DFT results

rock-salt SnTe (space group Fm-3m); DFT (PBEsol) (remark: without LO-TO splitting); ω$_{max}$(Γ) 33 cm^-1; vs measured: zone-centre TO phonon = 3.2 meV (rock salt, 4 K)
NaCl-type sodium iodide; r²SCAN+D3; effective isotropic shear modulus μ 11.1 GPa; isotropic modulus of elasticity E 27.8 GPa; effective isotropic Poisson ratio 0.254; c$_{11}$ 40.8 GPa; c$_{12}$ 7.8 GPa; c$_{13}$ 7.8 GPa; vs measured: shear modulus = 8.59 GPa, Young's modulus = 22 GPa, Poisson's ratio = 0.27 (cubic, 293 K, polycrystal average from single-crystal data), C11 = 29.3 GPa (single crystal), C12 = 9 GPa (single crystal)
ammonium chloride phase III; r²SCAN+rVV10; c$_{33}$ 50.0 GPa; c$_{44}$ 15.8 GPa; c$_{66}$ 15.8 GPa
2H-tungsten diselenide, on the r2SCAN+rVV10 structure; G0W0 from r²SCAN; theoretical E$_{g}$^dir 1.99 eV; vs measured: smallest direct gap = 1.71 eV (2H, 77 K, A exciton transition energy, exciton binding not added)